{"compound": "TiRuCoGe", "space_group": "F4̄3m", "method": "PET-OMat-S (machine-learned potential)", "volume [Å³ per atom]": 13}
{"compound": "weberite calcium pyroantimonate", "system": "O-site Se (2-fold site), 1 in every 28 substituted", "method": "HSE", "lattice constant a [Å]": 7.512, "lattice constant b [Å]": 10.28, "lattice constant c [Å]": 7.476, "mean distance from the doped site to its 2 nearest neighbours [Å]": 2.437, "change in volume per atom [%]": 3.413}
{"compound": "ZnTe (zinc telluride)", "space_group": "P6₄22", "method": "HSE12s", "computed widest gap near the Fermi level [eV]": 1.459, "computed gap between filled and empty levels [eV]": 1.459, "experiment": "ZnTe (F-43m): band gap = 2.3 eV (bulk)"}
{"compound": "Zr₅N₂", "space_group": "P1̄", "system": "Zr-site Hf (site 2 of 3), 1 in every 20 substituted", "method": "OFR2", "density of states within about 0.4 eV of the Fermi level [states/eV per atom]": 0.679}
{"compound": "Gd₄RhIn", "space_group": "F4̄3m", "system": "In-site Ge, 1 in every 4 substituted", "method": "GGA-PBEsol", "density of states within about 0.4 eV of the Fermi level [states/eV per atom]": 1.533, "spin polarisation near the Fermi level [%]": -39.94, "net spin moment of the cell [μB]": 115.7, "largest spin moment on one atom [μB]": 7.160}
{"compound": "ordered LiIn₀.₅Al₀.₅Se₂", "space_group": "I4̄2m", "system": "neutral antisite In on the Al sublattice, 40-atom supercell, elemental reference states", "method": "PET-OMat-S (machine-learned potential)", "formation energy [eV]": 0.9}
{"compound": "Mg2CdZn2Se5", "space_group": "Imm2", "system": "(100) surface, 4.1 Å film", "method": "r2SCAN+D3(BJ)", "remark": "doubtful: it includes the strain energy of another functional's geometry", "surface energy [J/m²]": 0.5}
{"compound": "ordered HgAl₂.₅In₁.₅Sb₄Te", "space_group": "Pm", "method": "N12", "electron effective mass [electron masses]": 0.03}
{"compound": "CaZnAsCl", "space_group": "R3̄m", "method": "r2SCAN+D4", "remark": "doubtful: it includes the strain energy of another functional's geometry", "formation energy [eV per atom]": -1.5}
{"compound": "BaCu₂O₃", "space_group": "Cmmm", "system": "neutral O vacancy (3-fold site), 36-atom simulation cell", "method": "GGA-PBEsol", "density of states within about 0.4 eV of the Fermi level [states/eV per atom]": 0.288}
{"compound": "Rb₃Ag₃As₂", "space_group": "R3̄m", "method": "GGA-PBEsol", "shear modulus (Hill average) [GPa]": 10.08, "Young's modulus (Hill average) [GPa]": 26.52, "elastic constant C11 [GPa]": 39.45, "elastic constant C12 [GPa]": 12.43, "elastic constant C13 [GPa]": 17.10, "elastic constant C33 [GPa]": 45.29}
{"compound": "Rb₂ScInBr₆", "space_group": "R3̄", "system": "neutral In interstitial, 30-atom simulation cell", "method": "GGA-PBEsol", "net spin moment of the cell [μB]": 1, "largest spin moment on one atom [μB]": 0.160}
{"compound": "InGaAl4P6", "space_group": "P3m1", "system": "Zn substituting for In, 1 in 4", "method": "HSE", "computed gap between filled and empty levels [eV]": 0.000}
{"compound": "Ni4Co8PdPt3", "space_group": "P3m1", "method": "HSE12s", "density of states within about 0.4 eV of the Fermi level [states/eV per atom]": 0.302, "spin polarisation near the Fermi level [%]": -10.73, "largest spin moment on one atom [μB]": 2.331}
{"compound": "Ca2Ag3In2", "space_group": "C2/m", "method": "PET-OMAD-S (machine-learned potential)", "shear modulus (Hill average) [GPa]": 16.82, "Young's modulus (Hill average) [GPa]": 45.66, "Poisson's ratio (Hill average)": 0.357, "longitudinal speed of sound in a polycrystal [km/s]": 3.420, "transverse speed of sound in a polycrystal [km/s]": 1.611, "elastic Debye temperature [K]": 189.3}
{"compound": "FeP₄ (iron tetraphosphide)", "system": "(110)-oriented film, around 9 angstroms thick, outermost phosphorus swapped out for arsenic", "method": "HSE12", "electron affinity [eV]": 3.8}
{"compound": "CsAu2P", "space_group": "Cmcm", "system": "(110) surface, 8.7 Å film", "method": "GAM", "remark": "doubtful: it includes the strain energy of another functional's geometry", "surface energy [J/m²]": 0.4}
{"compound": "FeSN", "space_group": "Pmn2₁", "method": "HSE", "formation energy [eV per atom]": 0.1}
{"compound": "InGaAl3Sb5", "space_group": "Cm", "method": "LDA", "remark": "doubtful: it includes the strain energy of another functional's geometry", "formation energy [eV per atom]": -0.1}
{"compound": "FeCo₉", "space_group": "P6̄m2", "system": "Co-site Ni (site 5 of 5), 11.1% Ni substitution", "method": "OFR2", "density of states within about 0.4 eV of the Fermi level [states/eV per atom]": 0.873, "spin polarisation near the Fermi level [%]": -61.90, "net spin moment of the cell [μB]": 16.57, "largest spin moment on one atom [μB]": 2.548}
{"compound": "Hf3TiSe8", "space_group": "P2/m", "system": "As substituting for Se (site 3 of 4), 12.5% As", "method": "r2SCAN+D3(BJ)-ATM", "density of states within about 0.4 eV of the Fermi level [states/eV per atom]": 0.241}
{"compound": "ScOCl (scandium oxide chloride)", "space_group": "Pmmn", "method": "LDA", "remark": "doubtful", "hole mass (harmonic mean over directions) [m_e]": 0.894}
{"compound": "CdSe (cadmium(II) selenide)", "space_group": "P4₂/mnm", "system": "(001) surface plane, thickness t = 6.5 Å", "method": "GGA-PBEsol", "ionization energy [eV]": 5.5, "experiment": "CdSe (P63mc): ionisation energy = 6.62 eV (photoemission)"}
{"compound": "Hf3Co2Au3", "space_group": "P-62m", "system": "(10-10) surface, 18.0 Å film", "method": "vdW-DF-C09", "density of states within about 0.2 eV of the Fermi level [states/eV per atom]": 0.618}
{"compound": "MoVSe₂Te₂", "space_group": "Pm", "system": "freestanding sheet, 1L nanosheet", "method": "r²SCAN", "remark": "doubtful: it includes the strain energy of another functional's geometry", "formation energy [eV per atom]": -0.5}
{"compound": "Ta₅Pt", "space_group": "Cmmm", "system": "(010) surface plane, thickness t = 13.5 Å", "method": "r²SCAN", "mean distance to the nearest neighbour [Å]": 2.763, "distance between the film's outermost nuclei [Å]": 11.17, "shortest distance between two atoms [Å]": 2.735}
{"compound": "Ge₅Te₆", "space_group": "C2/m", "method": "GGA-PBEsol", "bulk modulus [GPa]": 46}
{"compound": "Si₂CGe", "space_group": "Pmm2", "system": "Si-site Sn (site 6 of 6), 1 in every 24 substituted", "method": "r²SCAN", "lattice constant a [Å]": 3.494, "lattice constant b [Å]": 3.474, "lattice constant c [Å]": 15.10, "mean distance from the doped site to its 4 nearest neighbours [Å]": 2.481, "change in volume per atom [%]": 1.289}
{"compound": "ZrCuAl2", "space_group": "P4/mmm", "system": "neutral Zr-on-Cu antisite, 32-atom cell, from the pure elements", "method": "SG4", "remark": "doubtful: it includes the strain energy of another functional's geometry", "formation energy [eV]": 0.7}
{"compound": "IrNi₅", "space_group": "C2/m", "system": "(110) surface plane, thickness t = 12.8 Å", "method": "HSE", "remark": "doubtful: the cells may be in different spin or electronic states, so their differences needn't come from the stated change", "magnetic moment [μB per atom]": 1.0}
{"compound": "In₄GaAlN₃As₃", "space_group": "Cm", "method": "GGA-PBEsol", "volume [Å³ per atom]": 19}
{"compound": "IrCu2Al3", "space_group": "P4/mmm", "system": "neutral N interstitial, 24-atom cell, from the pure elements", "method": "GGA-PBEsol", "formation energy [eV]": 0.6}